Computed values

compound & space group & case & theory & remark & cell volume per atom [Å³ per atom] & lab value \\
\hline
HfCo2 & Fd-3m, #227 & - & LDA & doubtful & 12.5 & volume = 13.68 Å³/atom (diffraction) \\
TaInS2 & P-6m2, #187 & - & r2SCAN+rVV10 & - & 20.6 & - \\
Zr2TiGeO8 & Cm, #8 & P = 15 GPa & r2SCAN & - & 12.1 & - \\
ZrWSi2 & Pmmm, #47 & P = 6 GPa & PET-OMat-S (machine-learned potential) & - & 15.7 & - \\
Zn2GeSiN4 & P21, #4 & - & PBEsol & - & 10.8 & - \\
Hf2InC MAX phase & - & - & PBE & - & 17.8 & - \\
InGaAl8As10 & Cm & -1% biaxial strain in the (100) plane & PBE & - & 23.8 & - \\
Cd3Hg3SSe5 & P3m1, #156 & - & MACE-MPA-0+D3(BJ) (machine-learned potential) & - & 28.7 & - \\
MnS & R-3m, #166 & - & PBEsol & - & 15.9 & MnS (F-43m): volume = 21.95 Å³/atom (diffraction) \\
TiSiO4 & P63mc, #186 & biaxial ε_∥ = +0.5%, (0001) plane & MACE-MPA-0+D3(BJ) (machine-learned potential) & - & 20.8 & - \\
In2GaAlN4 & Cm, #8 & under uniaxial strain of +1% in the [100] direction & PET-OMat-S (machine-learned potential) & - & 13.5 & - \\
Ta2Nb3As5 & C2/m, #12 & - & r2SCAN & - & 18.8 & - \\